| crystal | space group | case | measured | method | remark | highest phonon wavenumber at q = 0 (without LO–TO splitting) [cm⁻¹] |
|---|---|---|---|---|---|---|
| NbSbP2O10 | P4mm | +0.8% biaxial strain in the (001) plane | - | DFT-r2SCAN | without LO-TO splitting | 1152 |
| orthorhombic BaZn₃O₄ | Cmmm, #65 | - | - | DFT-PBEsol | without LO-TO splitting | 583 |
| cubic Cs₂TlGaCl₆ | Fm3̄m, #225 | - | - | DFT-r2SCAN | without LO-TO splitting | 291 |
| rhombohedral CaHgSe₂ | R3̄m, #166 | - | - | PET-OMat-S+D3(BJ) (machine-learned potential) | without LO-TO splitting | 184 |
| rhombohedral SrCa₂TeO₆ | R3̄, #148 | - | - | DFT-HSE06 | without LO-TO splitting | 730 |
| Heusler MnCo₂Si | Fm3̄m, #225 | +1% equibiaxial strain in (001) | - | DFT-r2SCAN | without LO-TO splitting | 323 |
| tetragonal Cr₂PtAu₅ | I4/mmm, #139 | - | - | DFT-r2SCAN | without LO-TO splitting | 197 |
| Cu3Au-type Pt₃Mg | - | - | - | HISS+SOC | without LO-TO splitting | 286 |
| cubic NaCdIrH₆ | F4̄3m, #216 | - | - | DFT-PBEsol | without LO-TO splitting | 2083 |
| monoclinic Li₂Lu₂STe₃ | C2, #5 | - | - | DFT-r2SCAN | without LO-TO splitting | 301 |
| BaSr2MgSi2O8 | P-3m1 | - | - | SevenNet-l3i5 (machine-learned potential) | without LO-TO splitting | 966 |
| Cu2NiSiO4 | P2/m | +1.6% uniaxial strain along [001] | - | DFT-r2SCAN | without LO-TO splitting | 777 |
| tetragonal ZnMoO₄ | I4₁/a, #88 | 12 GPa | ZnMoO4 (P2/c) at ambient pressure: highest zone-centre phonon = 878 cm⁻¹ (powder, FT-Raman) | PET-OMat-S (machine-learned potential) | without LO-TO splitting | 799 |
| tetragonal Hf₂MnAu | P4/mmm, #123 | - | - | DFT-r2SCAN | doubtful; without LO-TO splitting | 229 |
| tetragonal Fe₂Pd₃Cu | P4/mmm, #123 | - | - | DFT-PBEsol | without LO-TO splitting | 256 |
| Cd3ZnS3Te | Pm | - | - | SevenNet-0 (machine-learned potential) | without LO-TO splitting | 251 |